First-principles data

According to r2SCAN+rVV10, gallium zirconium telluride (GaZrTe) [P-3m1] has a ρ of 6.60 g/cm^3, a cohesive energy (E_coh) of 4.64 eV per atom and an electronic DOS g(EF) of 0.28 per eV per atom.
In the lab, LiRhAl2 (Fm-3m) shows a volume of 13.35 Å³/atom (diffraction). At the DFT (r2SCAN) level, LiRhAl2 [Fm-3m] shows a V/N of 13.4 Å^3/atom.
According to r2SCAN+D3, Mg(HSO4)2·H2O [P2/c] has a calculated E_gap of 6.57 eV.
At the r2SCAN+rVV10 level, lithium strontium antimonide (LiSrSb) [Pnma] shows a ρ of 4.41 g/cm^3, a formation energy with respect to competing phases of -93 meV/atom and a cohesive energy (E_coh) of 3.26 eV per atom.